DFT results

Within PET-OMat-S (machine-learned potential), rock-salt ScN (space group Fm-3m) (remark: without LO-TO splitting) is found to have a highest phonon wavenumber at q = 0 (without LO–TO splitting) of 278 cm^-1. Experimentally, ScN (Fm-3m) has a highest zone-centre phonon of 340.7 cm⁻¹ (film, spectroscopic ellipsometry).

BaCaMg$_{4}$As$_{4}$ (space group P2/m, #10) was studied in GGA-PBEsol, where its minimum first-shell distance around Ba equals 3.209 Å and its longest Ba bond length in the first coordination shell equals 3.237 Å.

NbMo$_{3}$ (space group Cmmm, #65) was studied in DFT-LDA, where its density of electronic states g(E) within roughly 0.2 eV on either side of the Fermi level equals 0.517 states/eV per atom and its avg. Fermi velocity v$_{F}$ equals 7.085 10⁵ m/s.

Within GGA-PBEsol, Nb$_{4}$CN$_{3}$ (space group Cmmm, #65) is found to have a density of 8.329 g/cm^3, an average distance from each atom to its closest neighbor of 2.172 Å, a unit-cell edge length a of 6.222 Å, a b-axis lattice constant of 8.794 Å, a c of 3.102 Å and an average Nb-site bond length (6 nearest neighbors) of 2.198 Å.